DFT results

BHfN₂Cl (No. 119) was studied in GW (G₀W₀@PBE), where its calculated smallest direct gap equals 4.482 eV. Ti₃N₂O₃ (No. 36) was studied in PBE, where its calculated smallest direct gap equals 1.879 eV. Ga3AlN4 (P3m1) (+1% biaxial strain in the (0001) plane, other dimensions held) was studied in PBEsol, where its calculated smallest direct gap equals 2.464 eV. As measured, Ga3AlN4 (alloy, P63mc) has a band gap of 3.95 eV (film, 106 nm, 300 K, spectroscopic ellipsometry). A 2D form of InGaS₂ was studied in HSE06, where its calculated smallest direct gap equals 2.833 eV.